Relaxed structures from a DFT study of C on Zr's site in ZrSiO4 (I41/amd)

They can include metastable forms and reference structures, such as a clean host or a free molecule. Learned potentials proposed many of the starting structures, and made any amorphous part.

A periodic cell (CO64Si16Zr15, charge -2), relaxed in r2SCAN with forces of up to 0.60 eV/Å left:
96
Lattice="6.6226 -6.6226 5.988 6.6226 6.6226 5.988 -6.6226 -6.6226 5.988" pbc="T T T"
O -1.221 -1.576 2.665
O 1.221 -1.575 2.666
Si -0.001 -1.624 3.735
Zr 3.357 1.67 3.751
O 3.288 -2.87 4.15
O 3.33 -0.431 4.165
O -0.001 -2.866 4.777
O -0.002 -0.394 4.786
Zr -0.001 -4.961 5.24
Si 3.298 -1.658 5.25
O -2.105 -4.962 5.669
O 2.105 -4.962 5.668
O -4.559 -4.927 5.674
O 4.559 -4.927 5.674
O 2.085 1.655 5.681
O 4.517 1.675 5.658
O 2.014 -1.634 6.252
O 4.425 -1.707 6.373
Si -3.327 -4.961 6.736
Si 3.327 -4.961 6.736
Zr 0 -1.669 6.736
Si 3.315 1.659 6.738
Zr 6.623 4.964 6.723
O 6.622 -6.054 7.111
O 0.001 -3.765 7.137
O 6.622 0.553 7.133
O 0 -6.189 7.177
C 6.637 -2.32 7.169
O 6.632 -3.563 7.319
O 6.622 2.996 7.261
O -3.325 -6.189 7.797
O 3.325 -6.188 7.797
O -3.307 -3.763 7.824
O 3.306 -3.763 7.824
O 3.312 0.454 7.819
O 3.324 2.883 7.806
Zr -3.298 -8.27 8.239
Zr 3.298 -8.269 8.241
Si 0 -4.963 8.242
Zr 3.379 -1.653 8.185
Si 6.622 1.692 8.233
Si 6.625 -5.008 8.308
O -1.22 -8.318 8.643
O 1.22 -8.317 8.643
O -1.226 -1.685 8.652
O 1.225 -1.685 8.651
O 5.327 -1.732 8.843
O 7.91 -1.74 8.834
O -1.239 -4.926 9.274
O 1.24 -4.927 9.273
O 5.39 -4.936 9.307
O 7.857 -4.94 9.31
O 5.406 1.669 9.33
O 7.839 1.67 9.33
Zr 3.266 -4.952 9.74
Si 0 -1.714 9.723
Zr 3.329 1.657 9.727
Zr 9.916 1.658 9.725
Si 0 -8.314 9.761
Si 6.621 -1.655 9.778
O 3.335 -9.494 10.138
O 3.294 -7.054 10.154
O 3.27 -2.887 10.185
O 9.973 -2.886 10.183
O 3.293 -0.41 10.181
O 9.947 -0.41 10.178
O 0 -9.656 10.634
O 0 -6.971 10.596
O 0 -2.905 10.827
O 0 -0.464 10.779
O 6.626 -0.421 10.842
O 6.623 -2.878 10.874
Zr 0 -11.603 11.104
Si 3.325 -8.282 11.238
Si 3.304 -1.648 11.223
Si 9.94 -1.648 11.223
Zr 0.001 -5.116 11.298
Zr 6.623 -4.954 11.265
O 2.105 -4.949 11.647
O 4.538 -4.969 11.669
O 4.607 -8.258 12.243
O 4.527 -1.654 12.298
O 8.719 -1.655 12.299
O 2.09 -1.629 12.306
O 11.155 -1.627 12.305
O 2.197 -8.333 12.361
Si 3.308 -4.964 12.727
Zr 6.622 -1.657 12.755
O 6.623 -6.198 13.124
O 6.623 -3.767 13.172
O 3.309 -6.17 13.806
O 3.299 -3.74 13.794
Zr 3.245 -8.276 14.173
Si 6.623 -5.004 14.208
O 5.389 -5.053 15.255
O 7.856 -5.052 15.255

A periodic cell (CO64Si16Zr15, charge -2), relaxed in r2SCAN with forces of up to 0.25 eV/Å left:
96
Lattice="6.6226 -6.6226 5.988 6.6226 6.6226 5.988 -6.6226 -6.6226 5.988" pbc="T T T"
O -1.198 -1.584 2.7
O 1.257 -1.572 2.677
Si 0.043 -1.607 3.75
Zr 3.335 1.684 3.742
O 3.298 -2.905 4.129
O 3.448 -0.463 4.211
O 0.083 -2.846 4.797
O 0.091 -0.38 4.804
Zr -0.005 -4.957 5.246
Si 3.408 -1.73 5.233
O 4.492 -5.013 5.633
O -2.111 -4.979 5.676
O 2.072 -4.96 5.678
O -4.563 -4.918 5.685
O 2.085 1.639 5.652
O 4.512 1.683 5.66
O 4.65 -2.006 6.304
O 2.219 -1.643 6.328
C 6.169 -2.251 6.368
Si -3.333 -4.961 6.748
Si 3.298 -4.98 6.737
Zr 0.057 -1.639 6.745
Si 3.306 1.641 6.732
Zr 6.626 4.998 6.75
O 6.327 -3.719 6.996
O 0.009 -3.745 7.133
O 6.593 0.58 7.114
O 0.001 -6.187 7.212
O 6.629 -6.106 7.15
O 6.636 3.014 7.267
O -3.333 -6.187 7.819
O 3.293 -6.2 7.807
O -3.281 -3.756 7.82
O 3.313 -3.773 7.824
O 3.329 0.424 7.807
O 3.302 2.862 7.807
Zr -3.291 -8.281 8.232
Si 6.565 -4.85 8.19
Si 6.617 1.701 8.232
Zr 3.321 -8.284 8.254
Si -0.004 -4.934 8.252
Zr 3.385 -1.679 8.28
O -1.206 -8.337 8.636
O -1.219 -1.663 8.639
O 1.23 -8.392 8.706
O 1.231 -1.673 8.671
O 7.953 -1.66 8.873
O 5.277 -1.638 8.877
O 7.821 -4.815 9.225
O -1.248 -4.871 9.278
O 1.242 -4.875 9.277
O 5.384 -4.913 9.296
O 5.404 1.696 9.335
O 7.836 1.66 9.323
Si -0.011 -8.221 9.749
Zr 3.278 -4.966 9.737
Si -0.015 -1.687 9.723
Si 6.623 -1.619 9.728
Zr 9.912 1.618 9.72
Zr 3.325 1.666 9.738
O 3.386 -9.496 10.142
O 3.329 -7.058 10.137
O 3.261 -2.875 10.193
O 9.982 -2.898 10.202
O 3.233 -0.403 10.193
O 9.975 -0.421 10.193
O -0.013 -6.872 10.544
O -0.005 -2.866 10.839
O 6.607 -2.844 10.844
O -0.007 -0.436 10.785
O 6.622 -0.406 10.848
O -0.212 -9.431 10.888
Zr -0.03 -11.628 11.197
Si 3.395 -8.272 11.236
Zr 6.624 -4.917 11.206
Si 9.944 -1.658 11.234
Si 3.294 -1.639 11.238
Zr -0.001 -5.032 11.307
O 2.118 -4.955 11.645
O 4.551 -4.981 11.657
O 4.698 -8.242 12.202
O 2.253 -8.305 12.333
O 8.721 -1.657 12.315
O 2.088 -1.631 12.321
O 4.523 -1.634 12.298
O 11.153 -1.639 12.331
Si 3.324 -4.968 12.721
Zr 6.626 -1.649 12.722
O 6.621 -3.747 13.134
O 6.668 -6.174 13.161
O 3.344 -6.165 13.811
O 3.309 -3.736 13.775
Zr 3.194 -8.281 14.166
Si 6.629 -4.951 14.215
O 5.408 -4.954 15.285
O 7.834 -4.904 15.308

A periodic cell (CO168Si42Zr41), relaxed in r2SCAN:
252
Lattice="-13.2452 0 5.988 -6.6226 -13.2452 0 3.3113 3.3113 14.9701" pbc="T T T"
O -4.796 -8.623 0.259
Si -3.316 -4.975 0.766
O -6.343 -10.117 1.038
O -6.596 -12.664 1.124
O -9.891 -12.81 1.805
O -3.369 -6.208 1.829
O -3.29 -3.752 1.839
Si -6.548 -11.498 2.23
Si -6.624 -4.954 2.247
Zr -3.321 -1.649 2.252
O -5.393 -1.619 2.691
O -1.206 -1.628 2.656
O -7.931 -8.311 2.87
O -5.269 -8.294 2.862
O -7.809 -11.4 3.206
O -12.027 -11.6 3.33
O -7.843 -4.963 3.343
O -5.409 -4.942 3.35
Zr -9.938 -11.554 3.72
Si -6.609 -8.258 3.737
Zr -9.933 -4.996 3.747
Zr -3.336 -4.953 3.762
Si -6.623 -1.647 3.75
O -9.999 -9.524 4.2
O -9.987 -7.039 4.204
O -3.231 -7.045 4.224
O -9.94 -2.885 4.174
O -3.302 -2.857 4.171
O -3.286 -0.417 4.163
O -13.286 -9.508 4.832
O -13.284 -7.094 4.837
O -6.624 -2.863 4.827
O -6.628 -0.431 4.831
O -0.007 -0.379 4.786
O -6.589 -9.476 4.862
O -6.606 -7.046 4.853
Zr -13.231 -11.601 5.25
Si -9.962 -8.282 5.235
Zr -13.252 -5.013 5.24
Zr -6.632 -4.971 5.243
Si -9.942 -1.673 5.247
Si -3.303 -1.634 5.242
Zr -6.611 -11.53 5.256
O -8.701 -11.586 5.633
O -17.799 -11.57 5.658
O -15.349 -11.6 5.655
O -11.15 -11.604 5.671
O -11.174 -4.967 5.684
O -8.722 -4.963 5.682
O -4.528 -4.954 5.677
O -2.089 -4.937 5.681
O -11.183 -8.286 6.327
O -8.738 -8.28 6.314
O -4.513 -8.278 6.33
O -11.172 -1.657 6.314
O -8.725 -1.66 6.321
O -4.524 -1.642 6.314
O -2.085 -1.646 6.317
O -15.531 -8.275 6.368
Si -16.558 -11.595 6.737
Si -9.915 -11.593 6.723
Zr -13.262 -8.291 6.744
Zr -6.631 -8.261 6.726
Si -9.946 -4.97 6.743
Si -3.311 -4.956 6.748
Zr -6.617 -1.664 6.739
Zr -13.243 -1.718 6.775
O -13.258 -10.374 7.165
O -6.622 -10.367 7.171
O -13.264 -6.203 7.172
O -6.617 -6.182 7.186
O -13.254 -3.757 7.18
O -6.617 -3.742 7.179
O -6.623 0.434 7.167
O 0.002 0.445 7.161
O -16.564 -10.37 7.81
O -9.917 -10.378 7.801
O -9.944 -6.187 7.819
O -3.309 -6.181 7.816
O -9.949 -3.747 7.816
O -3.316 -3.743 7.83
O -9.939 0.432 7.804
O -3.285 0.435 7.799
Si -13.235 -11.594 8.239
Zr -9.935 -8.284 8.225
Zr -3.311 -8.288 8.229
Si -13.26 -4.986 8.247
Zr -9.921 -1.663 8.24
Zr -3.311 -1.651 8.246
Si 0.003 1.657 8.239
Si -6.62 -4.961 8.252
Zr -16.584 -8.275 8.365
O -12.033 -1.624 8.649
O -14.455 -8.285 8.656
O -12.028 -8.288 8.657
O -7.847 -8.281 8.657
O -5.399 -8.283 8.661
O -7.84 -1.658 8.662
O -5.401 -1.656 8.661
O -1.222 -1.664 8.67
O -14.454 -11.593 9.309
O -12.014 -11.589 9.304
O -18.601 -11.499 9.274
O -14.478 -4.974 9.315
O -12.036 -4.971 9.309
O -7.846 -4.962 9.318
O -5.402 -4.965 9.335
O -1.214 1.652 9.313
O 1.222 1.659 9.31
Zr -16.514 -11.593 9.742
Si -13.241 -8.283 9.737
Si -6.625 -8.282 9.723
Zr -9.939 -4.974 9.734
Zr -3.315 -4.976 9.725
Si -6.619 -1.658 9.736
Si 0 -1.661 9.742
Si -13.245 -1.622 9.737
Zr -3.303 1.647 9.731
O -3.305 -7.074 10.136
O -3.318 -0.447 10.137
O -16.463 -9.51 10.211
O -9.935 -9.508 10.152
O -9.94 -7.066 10.155
O -9.945 -2.872 10.153
O -3.316 -2.898 10.205
O -9.932 -0.435 10.151
O -13.243 -9.502 10.81
O -6.621 -9.498 10.803
O -13.246 -7.061 10.807
O -6.627 -7.065 10.801
O -6.615 -2.882 10.802
O -13.246 -2.846 10.801
O -6.633 -0.432 10.798
O 0.016 -0.433 10.804
Si -9.941 -8.288 11.221
Si -3.308 -8.291 11.191
Zr -13.253 -4.962 11.226
Si -9.934 -1.654 11.23
Zr -6.604 1.647 11.241
Zr -0.003 1.652 11.23
Si -16.527 -8.277 11.266
Zr -6.639 -4.967 11.254
Si -3.315 -1.642 11.251
O -17.766 -11.596 11.645
O -2.08 -5.052 11.64
O -11.164 -4.971 11.642
O -15.326 -11.614 11.66
O -4.523 -5.096 11.723
O -8.73 -4.971 11.653
O -4.519 1.64 11.656
O -2.083 1.645 11.66
O 2.093 1.62 11.65
O -15.32 -8.278 12.344
O -11.153 -8.288 12.299
O -8.718 -8.285 12.292
O -4.516 -8.283 12.292
O -8.718 -1.662 12.3
O -11.163 -1.639 12.291
O -4.554 -1.606 12.286
O -2.066 -1.577 12.274
Zr -13.233 -8.281 12.733
Zr -6.657 -8.261 12.706
Si -9.952 -4.975 12.726
Si -3.276 -4.843 12.703
Zr -6.609 -1.662 12.734
Zr -13.246 -1.643 12.732
Zr -0.033 -1.632 12.745
Si -9.928 1.642 12.725
Si -3.303 1.638 12.739
O -13.245 -6.185 13.147
O -6.661 -6.194 13.136
O -6.621 -3.761 13.134
O -13.241 -3.741 13.145
O -6.628 0.441 13.149
O -13.238 -10.372 13.154
O -6.588 -10.353 13.157
O 0.024 0.453 13.153
O -3.24 -3.604 13.628
O -16.553 -10.383 13.794
O -9.926 -10.362 13.786
O -9.961 -6.203 13.785
O -9.977 -3.747 13.783
O -9.94 0.426 13.802
O -3.305 0.443 13.831
O -3.115 -6.148 13.925
Zr -3.336 -8.505 14.099
Zr -9.929 -8.281 14.223
Si -13.243 -4.963 14.213
Si -6.635 -4.974 14.238
Zr -9.937 -1.675 14.222
Si -6.62 1.653 14.226
Si 0.017 1.67 14.228
Zr -3.321 -1.697 14.319
O -12.02 -8.29 14.648
O -7.811 -8.293 14.626
O -12.034 -1.657 14.647
O -5.436 -1.627 14.641
O -1.197 -1.597 14.645
O -14.462 -8.29 14.66
O -5.347 -8.235 14.656
O -7.864 -1.664 14.655
C -2.531 -6.041 15.102
O -7.924 -4.947 15.228
O -14.467 -4.965 15.286
O -12.035 -4.972 15.298
O -5.47 -5.024 15.319
O -7.844 1.652 15.295
O -5.407 1.664 15.304
O -1.196 1.671 15.304
O 1.248 1.665 15.293
Si -13.239 -8.293 15.719
Si -6.601 -8.272 15.71
Zr -9.915 -4.971 15.727
Si -6.639 -1.658 15.723
Zr -9.931 1.629 15.707
Zr -3.307 1.656 15.717
O -16.561 -9.523 16.139
O -9.917 -9.492 16.139
O -9.937 -7.065 16.144
O -9.964 -2.883 16.143
O -3.282 -2.776 16.103
O -9.946 -0.449 16.154
O -3.322 -0.341 16.229
O -13.243 -9.508 16.8
O -13.238 -7.074 16.793
O -6.672 -7.074 16.791
O -13.25 -2.883 16.805
O -6.645 -2.86 16.806
O -6.636 -0.433 16.793
Si -9.923 -8.281 17.214
Zr -13.238 -4.972 17.176
Zr -6.495 -4.962 17.158
Si -9.953 -1.675 17.223
Zr -6.609 1.63 17.217
O -8.721 -4.976 17.634
O -8.709 1.615 17.642
O -11.185 -4.975 17.673
O -4.54 1.694 17.662
O -15.35 -8.308 18.28
O -11.147 -8.288 18.287
O -11.173 -1.681 18.3
O -8.736 -1.673 18.299
Zr -13.213 -8.321 18.693
Si -9.928 -4.988 18.707
Si -9.932 1.551 18.691
O -13.283 -6.231 19.128
O -13.383 -3.765 19.179
O -6.651 2.869 19.153
O -9.94 0.384 19.803
O -9.935 2.784 19.773
Si -13.287 -5.017 20.161
O -12.021 -1.687 20.658

A periodic cell (CO168Si42Zr41, charge +2), relaxed in r2SCAN with forces of up to 0.12 eV/Å left:
252
Lattice="-13.2452 0 5.988 -6.6226 -13.2452 0 3.3113 3.3113 14.9701" pbc="T T T"
Si -3.338 -4.992 0.749
O -6.669 -10.453 1.138
O -6.617 -12.903 1.24
O -9.979 -12.794 1.845
O -3.342 -6.199 1.84
O -3.338 -3.765 1.814
Si -6.639 -11.609 2.23
Zr -3.308 -1.67 2.234
Si -6.678 -4.996 2.297
O -7.81 -8.066 2.511
O -5.278 -8.224 2.727
O -5.421 -1.699 2.655
O -1.237 -1.692 2.677
O -12.032 -11.551 3.324
O -7.861 -11.633 3.328
O -5.428 -5.088 3.279
O -7.889 -5.004 3.33
Si -6.489 -8.247 3.726
Zr -3.298 -4.98 3.736
Si -6.629 -1.684 3.745
Zr -9.93 -11.634 3.763
Zr -9.978 -4.944 3.773
O -9.947 -9.491 4.19
O -9.969 -7.078 4.189
O -3.241 -7.059 4.218
O -9.945 -2.881 4.174
O -3.34 -2.896 4.155
O -3.339 -0.459 4.161
O -6.73 -9.489 4.712
O -13.368 -9.49 4.849
O -13.379 -7.07 4.839
O -6.666 -7.053 4.799
O -6.623 -2.912 4.807
O -6.63 -0.456 4.804
O -0.006 -0.449 4.806
Zr -13.272 -11.608 5.241
Zr -6.636 -11.603 5.21
Zr -13.28 -4.956 5.249
Si -9.934 -1.652 5.243
Si -3.328 -1.68 5.231
Si -9.965 -8.282 5.29
Zr -6.633 -4.975 5.282
O -4.536 -4.985 5.645
O -17.766 -11.607 5.656
O -15.345 -11.565 5.676
O -11.172 -11.581 5.664
O -8.736 -11.594 5.661
O -11.175 -4.981 5.674
O -8.733 -4.978 5.672
O -2.088 -4.963 5.661
O -15.756 -8.262 6.349
O -11.213 -8.283 6.318
O -8.743 -8.272 6.342
O -4.558 -8.29 6.298
O -11.149 -1.668 6.315
O -8.71 -1.663 6.311
O -4.545 -1.669 6.306
O -2.103 -1.667 6.293
Si -16.57 -11.573 6.747
Si -9.952 -11.585 6.739
Zr -13.281 -8.287 6.743
Si -9.951 -4.972 6.75
Si -3.314 -4.978 6.723
Zr -13.249 -1.659 6.728
Zr -6.631 -1.657 6.748
Zr -6.639 -8.281 6.752
O -6.642 -10.354 7.131
O -13.26 -3.772 7.149
O -0.003 0.451 7.139
O -13.274 -10.365 7.165
O -13.278 -6.207 7.164
O -6.619 -6.186 7.169
O -6.617 -3.757 7.174
O -6.629 0.436 7.157
O -16.61 -10.357 7.83
O -9.947 -10.361 7.808
O -9.949 -6.194 7.818
O -3.326 -6.193 7.806
O -9.934 -3.754 7.818
O -3.327 -3.756 7.792
O -9.935 0.442 7.813
O -3.329 0.438 7.805
Si -13.261 -11.591 8.236
Si -6.632 -11.575 8.213
Si -13.248 -4.98 8.232
Zr -9.944 -1.653 8.233
Zr -3.312 -1.654 8.208
Zr -9.939 -8.279 8.269
Zr -3.315 -8.29 8.261
Si -6.618 -4.971 8.254
Zr -16.539 -8.287 8.351
O -14.448 -8.289 8.634
O -1.221 -1.618 8.62
O -12.03 -8.284 8.654
O -5.418 -8.268 8.66
O -7.842 -8.245 8.675
O -12.023 -1.697 8.663
O -7.842 -1.656 8.663
O -5.405 -1.669 8.659
O -18.672 -11.6 9.324
O -14.477 -11.596 9.31
O -12.038 -11.581 9.305
O -14.468 -4.974 9.304
O -12.026 -4.979 9.303
O -7.832 -4.975 9.325
O -5.4 -4.971 9.336
O -1.23 1.668 9.288
O 1.21 1.676 9.288
Zr -16.581 -11.604 9.733
Zr -9.943 -11.587 9.72
Si -13.237 -8.284 9.733
Zr -9.924 -4.965 9.732
Zr -3.301 -4.973 9.702
Si -13.25 -1.672 9.72
Si -6.622 -1.66 9.734
Si -0.004 -1.628 9.692
Si -6.623 -8.255 9.753
O -3.267 -2.875 10.115
O -3.345 -0.433 10.145
O -16.502 -9.511 10.203
O -9.93 -9.494 10.166
O -9.926 -7.055 10.169
O -3.36 -7.063 10.185
O -9.911 -2.885 10.163
O -9.939 -0.444 10.154
O -13.257 -9.5 10.807
O -6.654 -9.488 10.805
O -13.253 -7.064 10.798
O -6.6 -7.04 10.846
O -13.245 -2.884 10.8
O -6.626 -2.874 10.82
O -6.602 -0.442 10.813
O 0.005 -0.418 10.779
Zr -13.26 -11.585 11.225
Si -9.921 -8.274 11.242
Si -3.325 -8.311 11.245
Zr -13.234 -4.967 11.217
Zr -6.575 -4.954 11.246
Si -9.93 -1.661 11.226
Si -3.304 -1.666 11.185
Zr -0.004 1.677 11.21
Si -16.54 -8.287 11.27
O -2.074 -5.048 11.546
O -17.786 -11.583 11.65
O -2.099 1.656 11.644
O 2.082 1.658 11.645
O -15.338 -11.616 11.66
O -11.117 -4.965 11.651
O -8.652 -4.976 11.689
O -4.486 -4.781 11.723
O -4.54 1.661 11.656
O -4.565 -8.4 12.278
O -11.145 -8.277 12.309
O -8.703 -8.264 12.318
O -11.145 -1.665 12.3
O -8.708 -1.653 12.304
O -4.494 -1.736 12.309
O -2.089 -1.61 12.269
O -15.339 -8.284 12.351
Zr -13.245 -8.285 12.734
Si -3.225 -5.122 12.683
Si -9.899 -4.963 12.722
Zr -13.247 -1.643 12.7
Zr -6.638 -1.629 12.721
Zr 0.021 -1.626 12.669
Si -9.942 1.653 12.722
Si -3.314 1.682 12.712
Zr -6.589 -8.299 12.758
O -6.658 -10.378 13.148
O -13.225 -6.188 13.12
O -13.229 -3.739 13.122
O -0.02 0.432 13.144
O -13.244 -10.377 13.154
O -6.568 -3.709 13.203
O -6.604 0.425 13.159
O -6.434 -6.159 13.264
O -3.39 -6.386 13.572
O -16.563 -10.372 13.793
O -9.932 -10.374 13.814
O -9.904 -6.172 13.814
O -2.731 -3.887 13.785
O -9.892 -3.754 13.811
O -9.939 0.435 13.798
O -3.314 0.442 13.787
Zr -3.286 -1.563 14.115
Zr -9.929 -8.277 14.219
Si -13.24 -4.963 14.174
Zr -9.937 -1.643 14.216
Si -0.018 1.649 14.219
Si -6.619 1.652 14.227
Zr -3.321 -8.255 14.303
Si -6.542 -4.909 14.251
O -12.017 -8.28 14.642
O -12.02 -1.64 14.623
O -14.461 -8.273 14.658
O -5.433 -8.348 14.659
O -7.858 -8.24 14.673
O -1.767 -4.531 14.729
O -7.827 -1.666 14.65
O -5.372 -1.692 14.656
O -1.265 -1.7 14.654
O -14.461 -4.97 15.235
O -12.017 -4.965 15.248
O -7.838 1.644 15.298
O -5.393 1.629 15.295
O -1.245 1.636 15.29
O 1.194 1.646 15.298
O -7.691 -4.964 15.37
O -5.102 -4.657 15.36
Si -13.235 -8.288 15.72
Si -6.632 -8.267 15.738
Zr -9.978 -4.972 15.684
Si -6.614 -1.672 15.725
Zr -9.944 1.657 15.714
Zr -3.317 1.674 15.74
O -16.555 -9.505 16.119
O -9.933 -7.049 16.146
O -9.927 -2.901 16.145
O -3.309 -0.607 16.091
O -9.923 -0.452 16.137
O -9.939 -9.502 16.159
O -3.652 -3.115 16.188
C -4.389 -4.166 16.31
O -13.261 -2.859 16.727
O -13.217 -9.514 16.782
O -13.222 -7.063 16.78
O -6.585 -7.012 16.795
O -6.593 -2.919 16.798
O -6.626 -0.465 16.806
Zr -13.266 -4.967 17.132
Si -9.944 -8.269 17.225
Si -9.934 -1.669 17.207
Zr -6.642 1.66 17.217
Zr -6.867 -5.003 17.37
O -11.208 -4.993 17.595
O -8.724 1.649 17.64
O -4.529 1.598 17.628
O -8.819 -4.975 17.697
O -15.317 -8.354 18.252
O -11.164 -8.277 18.295
O -11.157 -1.651 18.27
O -8.723 -1.705 18.292
Zr -13.281 -8.275 18.717
Si -10.082 -4.974 18.744
Si -9.947 1.661 18.716
O -13.202 -3.704 18.996
O -13.377 -6.153 19.102
O -6.607 2.866 19.128
O -9.949 0.413 19.764
O -9.938 2.853 19.811
Si -13.459 -4.866 20.073
O -12.064 -1.667 20.62
